Simulation summary

Compound & Symmetry & Case & Functional & Remark & Result & measured \\
\hline
monoclinic SbPO$_5$ & C2/c & - & LDA & - & a-axis lattice constant 6.714 Å; b 8.083 Å; unit-cell parameter c 7.022 Å; theoretical density 4.505 g/cm^3; average nearest-neighbor distance 1.644 Å; β (conventional cell) 115.8 deg & a = 6.791, b = 8.033, c = 7.046 Å (diffraction structure determination, on the paper's own axes) \\
orthorhombic Al$_2$CrN$_3$ & Pmmn & - & GGA-PBEsol & not the ground state & highest spin magnetic moment among all atomic sites 2.225 Bohr magnetons & - \\
trigonal InLiTl$_2$Cl$_6$ & P$\bar{3}$m1 & at 6 GPa & LDA & - & computed E$_{gap}$ 2.81 eV & - \\
hexagonal Al$_6$Ni$_4$HfBa & P6/mmm & -1% uniaxial strain along [1-100] & GGA-PBEsol & - & V/N 15.9 Å³/atom & - \\
rhombohedral ordered Cd$_{0.5}$Zn$_{0.5}$S$_{0.75}$Se$_{0.25}$ & R3m & -1.5% uniaxial strain along [0001] & r²SCAN & - & computed direct gap E$_g$,dir 1.064 eV & - \\
tetragonal Hf$_2$ZrBa$_3$O$_9$ & P4/mmm & - & r²SCAN & - & average electron effective mass 0.54 m0 & - \\
orthorhombic Pt$_3$Co$_3$Fe$_2$ & Pmmm & - & GGA-PBE & - & magnetization M 1.52 μ_B/atom & - \\
Ge5SnN8 & Pm & +1% biaxial strain in the (100) plane, other dimensions held & PET-OMat-S (machine-learned potential) & - & E$_{strain}$ 3.046 meV atom⁻¹; mean in-plane stress σ$_∥$ (positive = tensile) 3.559 GPa & - \\